Sr<sub>2</sub>BaBN<sub>3</sub> (P4/mmm) was studied in HSE06, where its computed E<sub>g</sub> (direct) equals 0.945 eV.
Within HSE06, NaIn2Cl3 (Immm) is found to have a crystallographic density D<sub>x</sub> of 3.341 g/cm^3, a mean nearest-neighbour distance of 2.946 Å, a length of lattice vector a of 4.152 Å, a b lattice parameter of 6.123 Å, a unit cell dimension c of 14.03 Å and a Cl-site bond length averaged over the 6 nearest neighbours of 3.118 Å.
ScSb<sub>3</sub>Se<sub>4</sub>Te<sub>2</sub> (Cm) was studied in HSE06+D3(BJ), where its computed electronic band gap equals 0.82 eV.
Within PET-MAD-S 1.6 (machine-learned potential), InAlPSb (P-4m2) (on the lattice of InGaPSb) is found to have a G<sub>VRH</sub> of 28.89 GPa, a Young's modulus (Voigt–Reuss–Hill average) of 74.48 GPa, a second-order elastic constant C<sub>11</sub> of 102.0 GPa, a second-order elastic constant C<sub>12</sub> of 28.34 GPa, a second-order elastic constant C<sub>13</sub> of 45.67 GPa and a second-order elastic constant C<sub>33</sub> of 86.05 GPa.
NbTi<sub>6</sub>Mo (P4/mmm) was studied in SevenNet-l3i5 (machine-learned potential), where its incompressibility equals 137 GPa.
Within PBEsol, Ta<sub>3</sub>VCo<sub>2</sub> (Fmm2) (+1.5% uniaxial strain along [001], other dimensions held) is found to have a density of states within about 0.2 eV of the Fermi energy of 0.935 states/eV per atom, a ΔE vs. the undeformed cell of 3.493 meV/atom and an axial stress under uniaxial loading (tensile positive) of 4.999 GPa.
Within MS0, Co5Ga (Cmmm) (no spin) is found to have a density of states within about 0.4 eV of the Fermi energy of 1.215 states/eV per atom.
Cu2CdSnTe4 (I-42m) was studied in MACE-MPA-0 (machine-learned potential), where its E<sub>form</sub> equals -0.25 eV/atom.
Within PBEsol, Mg2Sc2Ta (I4/mmm) is found to have a density of states within about 0.2 eV of the Fermi energy of 1.023 states/eV per atom.
FeIrPt6 (I4/mmm) was studied in PET-OMat-S (machine-learned potential), where its incompressibility equals 169 GPa.
When unstrained In3PAs2 (alloy, F-43m) is measured, the band gap is 0.7 eV (0 K, transmission edge and photoluminescence). In<sub>3</sub>PAs<sub>2</sub> (Imm2) (-1.6% biaxial strain in the (001) plane) was studied in HSE06, where its computed electronic band gap equals 0.71 eV.
Within r²SCAN, AuCuBr<sub>6</sub> (R-3) (remark: doubtful: the gap is so narrow that the bands may be crossed or inverted) is found to have a computed electronic band gap of 0.04 eV.
Within PET-OMAD-S (machine-learned potential), BeHgZnCdS4 (Cm) is found to have a G<sub>VRH</sub> of 27.06 GPa, a Young's modulus (Voigt–Reuss–Hill average) of 71.87 GPa, a ν (Hill average) of 0.328, a polycrystalline longitudinal sound velocity of 4.479 km/s, a transverse sound velocity v<sub>t</sub> of the polycrystalline aggregate of 2.267 km/s and a θ<sub>D</sub>^el of 277.2 K.
Y<sub>3</sub>MnAl<sub>3</sub>Si<sub>2</sub> (P-62m) was studied in MS2, where its total magnetic moment per atom equals 0.26 μ_B/atom.
Be<sub>2</sub>SnGeBi<sub>4</sub> (I-4) was studied in r²SCAN, where its E<sub>form</sub> equals 0.20 eV/atom.
Within r²SCAN+D3(BJ), C<sub>4</sub>H<sub>6</sub>Se<sub>4</sub> (P2<sub>1</sub>/c) is found to have a mean nearest-neighbour distance of 1.354 Å and a Se-site bond distance averaged over the first neighbor shell of 1.892 Å.
Within r²SCAN, AgCuCl<sub>6</sub> (R-3) (at 4.5 GPa) is found to have a R(589 nm) of 54.56 %, an index of refraction n for 589 nm light of 1.470, an extinction coefficient k at 589 nm of 2.615, an index of refraction n for 193 nm light of 1.830 and an extinction coefficient k at 193 nm of 0.090.
Sc2Ge2O7 (Fd-3m) was studied in rigid-ion Morse (force field), where its cell volume per atom equals 10.4 Å3/atom.
Within r²SCAN, AgMnF3 (Pm-3m) is found to have a density of states within about 0.2 eV of the Fermi energy of 0.179 states/eV per atom, a spin polarization P close to the Fermi level of 75.73 % and a highest spin magnetic moment among all atomic sites of 4.524 Bohr magnetons.
In<sub>4</sub>Al<sub>3</sub>P<sub>4</sub>Sb<sub>3</sub> (R3m) was studied in r²SCAN, where its cell volume per atom equals 27.2 Å3/atom.
Ca<sub>4</sub>PbO<sub>5</sub> (I4) was studied in PBEsol, where its crystallographic density D<sub>x</sub> equals 5.154 g/cm^3, its mean nearest-neighbour distance equals 2.337 Å, its length of lattice vector a equals 7.692 Å, its unit cell dimension c equals 4.874 Å and its Ca-site bond length averaged over the 6 nearest neighbours equals 2.414 Å.
Experiment gives ZnS (sphalerite, F-43m) a bulk modulus of 77.1 GPa (298 K, adiabatic, from single-crystal constants). Within PET-OMat-S (machine-learned potential), ZnS (P4<sub>2</sub>/mnm) is found to have an incompressibility of 64 GPa.
Pb<sub>3</sub>CaO<sub>4</sub> (Cmmm) was studied in WC, where its incompressibility equals 103 GPa.
α-As (+3% uniaxial strain along [11-20]) was studied in r²SCAN+D3(BJ), where its average strain perpendicular to the loading direction equals -1.258 %.
RuZr<sub>5</sub>N<sub>5</sub> (C2/m) was studied in PET-OMAD-S (machine-learned potential), where its incompressibility equals 216 GPa.
Within HSE06, NaMnSb<sub>2</sub> (P4/nmm) (remark: doubtful: it includes the strain energy of another functional's geometry) is found to have an E<sub>form</sub> of -0.24 eV/atom.
Within CHGNet 0.3.0 (machine-learned potential), Ac<sub>2</sub>CrAlO<sub>6</sub> (P4/mmm) (remark: not the ground state) is found to have a cell volume per atom of 12.2 Å3/atom.
Within r²SCAN, GeSc<sub>2</sub>Te<sub>4</sub> (I-4m2) is found to have a conduction-band effective mass of 0.46 m_e.
ReCoIn (I4mm) was studied in r²SCAN (remark: without LO-TO splitting), where its maximum zone-center phonon frequency (no LO-TO splitting) equals 264 cm^-1.
In the lab, unstrained C (graphite β, rhombohedral, R-3m) shows a = 2.461, c = 10.061 Å (hexagonal axes). In the lab, unstrained C (graphite, P63/mmc) shows a density of 2.22 g/cm³ (theoretical density). rhombohedral graphite (C) (R-3m) (-1% uniaxial strain along [0001]) was studied in r²SCAN+rVV10, where its length of lattice vector a equals 2.457 Å, its unit cell dimension c equals 9.925 Å, its crystallographic density D<sub>x</sub> equals 2.306 g/cm^3, its mean nearest-neighbour distance equals 1.419 Å, its shortest C nearest-neighbour distance equals 1.419 Å and its distance from C to its farthest first-shell neighbor equals 1.419 Å.
Mg<sub>4</sub>Ta<sub>2</sub>Pd<sub>3</sub>Pt<sub>3</sub> (P4/mmm) was studied in PET-OMat-S (machine-learned potential), where its cell volume per atom equals 16.2 Å3/atom.
Within LDA+U+SOC, SbAlO<sub>3</sub> (R3m) is found to have a computed electronic band gap of 3.05 eV.